First-principles data

Formula	Space group	System	Method	Remark	Result	expt.
Cu2Co2PtMn	P4/mmm	-	r2SCAN meta-GGA	-	calculated VBM–CBM gap 0.00 eV	-
Mg4InGaNb2N8	Pm	-	HSE06 hybrid DFT	-	calculated VBM–CBM gap 3.98 eV	-
PtNiCuAl3	P3m1	under uniaxial strain of +1.2% in the [1-100] direction	r2SCAN meta-GGA	-	mean ε_trans -0.444 %	-
Ca4PBr5	C2/m	-	PET-OMat-S (machine-learned potential)	-	heat of formation -1.99 eV/atom	-
SnH4	C2/c	at 1 GPa	PET-OMat-S+D3(BJ) (machine-learned potential)	without LO-TO splitting	top zone-centre optical mode 1882 cm-1	-
potassium hydride	P6_3/mmc	-	r2SCAN meta-GGA	-	lowest q = 0 optical phonon frequency ν_opt (minus sign if imaginary) 82.61 cm-1; average electronic part of the relative permittivity 2.591; direction-averaged n(0) 1.610; Δn (ne − no) -0.002	KH (cubic, Fm-3m): refractive index 1.453 (at 589 nm)
Sn4O	Pm-3m	-	WC	-	near-Fermi-level density of states (DOS, window half-width ≈ 0.2 eV) 0.301 states/eV per atom	-
Cu2CoSiSe2Te2	C2	-	PET-OMat-S (machine-learned potential)	not the ground state; without LO-TO splitting	top zone-centre optical mode 341 cm-1	-
ZrGeO4	I41/a	-	HSE06 hybrid DFT	-	calculated VBM–CBM gap 5.77 eV	-
bismuth chromite	R3c	-	vdW-DF-cx	-	calculated minimum direct band gap 1.424 eV	-
Mg4Au2In	R-3m	-	PET-MAD-S 1.6 (machine-learned potential)	without LO-TO splitting	top zone-centre optical mode 277 cm-1	-
Ag2Sc2S3Se	C2	-	AK13	-	calculated minimum direct band gap 2.598 eV	-
Hf2Au3Ag	P4mm	-	PET-OMat-S (machine-learned potential)	-	compression modulus 144 GPa	-
AuZn	P4/nmm	-	r2SCAN meta-GGA	-	mean atomic volume 16.2 A^3/atom	AuZn (Pm-3m): volume 16.23 Å³/atom (diffraction)
KRbS	P63/mmc	-	DFT-LDA	without LO-TO splitting	top zone-centre optical mode 195 cm-1	-
VCuAl2	P4/mmm	at the lattice parameters of VPtAl2	HSE06 hybrid DFT	-	calculated VBM–CBM gap 0.00 eV	-
La6MnZnN2	I4/mmm	-	DFT-LDA	-	calculated VBM–CBM gap 0.00 eV	-
BaMnGa2Ge	P4/mmm	+2.4% biaxial strain in the (100) plane, other dimensions held	HSE06 hybrid DFT	without LO-TO splitting	top zone-centre optical mode 317 cm-1	-
CuNiP	P4/nmm	-	PET-OMat-S (machine-learned potential)	-	Hill-averaged shear modulus GH 14.15 GPa; Young's modulus (Voigt–Reuss–Hill average) 41.15 GPa; single-crystal elastic constant C11 192.8 GPa; single-crystal elastic constant C12 110.6 GPa; single-crystal elastic constant C13 124.5 GPa; single-crystal elastic constant C33 272.5 GPa	-
zinc-blende gallium arsenide	-	under uniaxial strain of +2.4% in the [111] direction	DFT-LDA	without LO-TO splitting	top zone-centre optical mode 271 cm-1	unstrained GaAs (F-43m): highest zone-centre phonon 267.5 cm⁻¹ (zone-centre TO phonon)
Ru2ZrN	Cmmm	-	r2SCAN meta-GGA	-	heat of formation -0.27 eV/atom	-
gittinsite (CaZrSi2O7)	-	-	N12	-	average electronic part of the relative permittivity 3.252; direction-averaged n(0) 1.803	refractive index 1.736 (gittinsite, at 589 nm)
WAgGa2	P4/mmm	-	DFT-LDA	-	near-Fermi-level density of states (DOS, window half-width ≈ 0.2 eV) 0.399 states/eV per atom	-
SnPtS4	P-3m1	-	rev-vdW-DF2	-	electron band mass 0.42 m_e	-